First-principles data

[optB88-vdW] YLiH2F2 (R3m, no. 160): volume = 12.7 Å³/atom
[PBE+SOC] molybdenum diselenide (MoSe2), nanosheet: E_vac − E_VBM = 5.21 eV
[PBE+U] CsRb2Mn2F7 (I4/mmm, no. 139): formation enthalpy = -3.00 eV per atom
[PET-OMat-S (machine-learned potential)] ordered Ta0.5Nb0.5N (P-6m2, no. 187), ε_biax = +1.2% in the (10-10) plane: volume = 11.0 Å³/atom
[PBE] paraelectric LN, ε_biax = +0.5% in the (0001) plane: cell length a = 5.248 Å, unit-cell edge length c = 13.73 Å, mass density = 4.497 g cm⁻³, average nearest-neighbor distance = 1.999 Å, minimum first-shell distance around Li = 2.005 Å, d_max from Li to its first coordination shell = 2.005 Å [experiment: unstrained LiNbO3 (R-3c): a = 5.138, c = 13.499 Å (diffraction); unstrained LiNbO3 (R3c): density 4.64 g/cm³ (298 K)]
[Stillinger-Weber (force field)] Cd2HgZnS4 (P3m1, no. 156), P3m1 site ordering, fraction of unlike pairs = 10%: energy relative to the P3m1 ordering with 20% unlike pairs = 0.567 meV/atom
[SevenNet-l3i5 (machine-learned potential)] SrAl2ZrO6 (P4/mmm, no. 123): shear modulus (VRH average) = 112.5 GPa, Young's modulus (Voigt–Reuss–Hill average) = 281.5 GPa, single-crystal elastic constant C11 = 300.4 GPa, single-crystal elastic constant C12 = 142.2 GPa, single-crystal elastic constant C13 = 114.0 GPa, single-crystal elastic constant C33 = 353.4 GPa
[LAK] Ta3Al5 (Pmmm, no. 47): DOS within ~0.2 eV of EF = 0.422 states/eV per atom
[PBEsol] NaTaO3 (R3c): shear modulus (VRH average) = 67.86 GPa, Young's modulus (Voigt–Reuss–Hill average) = 174.7 GPa, single-crystal elastic constant C11 = 258.6 GPa, single-crystal elastic constant C12 = 69.32 GPa, single-crystal elastic constant C13 = 84.45 GPa
[vdW-DF] BaPdNiAs2 (I-4m2): DOS within ~0.2 eV of EF = 0.764 states/eV per atom
[EAM (force field)] Zr4Mo5Fe3 (C2/m, no. 12): lowest optical-branch frequency at the BZ center (negative for an imaginary mode) = 98.77 cm⁻¹
[r2SCAN] AuAg9In2 (Cmmm, no. 65), uniaxial [100] strain of -1.6%: volume = 17.9 Å³/atom
[LDA] Cd6S2SeTe3 (Cm, no. 8), ε_biax = +2% in the (001) plane: d_max from S to its first coordination shell = 2.571 Å, strain perpendicular to the (001) plane = -2.485 %
[PBE] AuPdIn8 (C222, no. 21): volume = 25.1 Å³/atom
[r2SCAN+D3(BJ)] C (Fd-3m), -1% uniaxial strain along [110]: ε(0) = 5.8 [experiment: unstrained C (diamond, Fd-3m): static permittivity 5.7 (CVD)]
[PET-OMat-S (machine-learned potential)] InGa3N3Sb (Pmm2, no. 25): bulk modulus = 99 GPa
[PET-OMat-S (machine-learned potential)] Nb3VC2 (P3m1, no. 156) (remark: without LO-TO splitting): highest optical phonon frequency at Γ = 623 cm⁻¹
[SevenNet-l3i5 (machine-learned potential)] InBiSb2 (P-4m2, no. 115) (remark: doubtful: it relaxed to a cell whose proportions differ from the given one's by over 8%): volume = 41.0 Å³/atom
[rev-vdW-DF2] W3MoSe7Te (P3m1, no. 156), uniaxial [1-100] strain of +3%: mean lateral strain ε_lat = -0.564 %
[PBEsol] gamma-titanium aluminide: volume = 15.8 Å³/atom
[HSE06] Ni2BiBr (P-6m2, no. 187), at 10 gigapascals: calculated E_gap = 0.00 eV
[EAM (force field)] W2CuAl5 (P4/mmm): volume = 16.2 Å³/atom
[PBEsol] MgB2ZrO6 (R-3, no. 148), ε_biax = -1.5% in the (0001) plane: cell length a = 4.685 Å, unit-cell edge length c = 15.31 Å, mass density = 3.992 g cm⁻³, average nearest-neighbor distance = 1.522 Å, minimum first-shell distance around Zr = 2.097 Å, d_max from Zr to its first coordination shell = 2.097 Å
[PBEsol] Cs2NaBiF6 (Fm-3m, no. 225), in the unit cell of Cs2CuBiF6: average nearest-neighbor distance = 2.431 Å, ⟨dNN⟩ (Na site, 6-fold coordination) = 2.247 Å